1. Al6CON4 in P2_1: r2SCAN V/N 10.6 Å3/atom
2. La17Se24 in I-4, (001) face: RPBE energy of hydrogen adsorption with the revised Perdew–Burke–Ernzerhof (RPBE) functional -0.06 eV, energy of nitrogen adsorption with the revised Perdew–Burke–Ernzerhof (RPBE) functional 0.03 eV, RPBE adsorption energy difference E_ads(H) − E_ads(N) -0.09 eV
3. PdAl4F15 in P-1: r2SCAN ρ 3.77 g/cm3, energy relative to competing phases 37 meV per atom, E_coh 4.94 eV/atom
4. ScHfTiC2 in P-3m1: r2SCAN (remark: the magnetic order is undecided) largest atom-resolved magnetic moment 0.05 μB, magnetization 0.02 T, magnitude of the spin polarisation of the Fermi-level density of states 8 %
5. L12 Cu3Au, (111) face: the study of adsorption in HSE06+D4 (starting from r2SCAN's structures) S* adsorption energy ΔE_ads (hybrid DFT, HSE06+D4) -1.33 eV
6. LiSrBiMoO6 in Pna2_1, (100) face: r2SCAN ionization potential (IP) 6.96 eV
7. La2CoRu in Amm2: r2SCAN largest atom-resolved magnetic moment 1.59 μB, magnetization 0.00 T, magnitude of the spin polarisation of the Fermi-level density of states 0.00 %, ferromagnetic stabilization energy relative to the lowest competing magnetic order -6 meV per magnetic atom
8. Ag2CdGeSeS3 in Pc: a fit to the RPA's screening (on r2SCAN's bands) inverse range of the dielectric screening 1.23 Å⁻¹
9. Sr5Rh6Ga6 in Im-3m, (211) face: r2SCAN specific surface energy 0.69 J m-2
10. Cu2NiIn in Cmcm, (110) face, no spin: r2SCAN specific surface energy 1.13 J m-2
11. Pt18Te17 in Cm, (001) face, slab: large: the study of adsorption in BEEF-vdW (on RPBE's structures) BEEF-vdW ensemble spread of the H* binding energy 0.15 eV, BEEF-vdW ensemble spread in ΔE_ads(OOH) 0.46 eV, standard deviation of E_ads(H) − E_ads(OOH) over the BEEF-vdW ensemble 0.34 eV
12. RbYHf2O6 in P-31m: HSE06 computed direct band gap 6.33 eV
13. Ag23S8Br8Cl in Pm: r2SCANh V/N 22.1 Å3/atom
14. Li2SrSiSe4 in I-42m: r2SCAN computed direct band gap 2.38 eV, computed band gap including spin-orbit coupling 2.37 eV
15. LiGaO2 in P-3m1: r2SCAN+rVV10 net magnetization 0.00 μB/atom
16. Ga2Al4CrV4SiO24 in P1: r2SCAN shear modulus 55 GPa, Young's modulus 141 GPa
17. Mg6Ga2As2Se5 in R-3m, neutral V_{Se}, Se-rich: r2SCAN+rVV10 E_f 4.30 eV
18. Co5Si in Pmmn, (001) face: r2SCAN specific surface energy 2.13 J m-2
19. B2 ScPt in Pm-3m: revTPSS formation enthalpy -1.16 eV/atom; vs observed: formation enthalpy = -209.6 kJ/mol, or -1.086 eV/atom
20. Ru15RhSi16H in I4mm, no spin: r2SCAN ρ 8.56 g/cm3, E_coh 5.92 eV/atom, electronic density of states at the Fermi level N(E_F) 0.209 per eV per atom
21. K2CuNbSe4 in Fddd, (013) surface: r2SCAN+rVV10 specific surface energy 0.28 J m-2
22. Ti8B16H in P-6m2: r2SCAN ρ 4.49 g/cm3, E_coh 6.56 eV/atom, electronic density of states at the Fermi level N(E_F) 0.176 per eV per atom
23. ScIn3O6 in Ia-3: r2SCAN ρ 6.27 g/cm3, energy relative to competing phases 29 meV per atom, E_coh 5.15 eV/atom
24. Sb7P in R3m, (20-25) face: r2SCAN+D4 specific surface energy 0.36 J m-2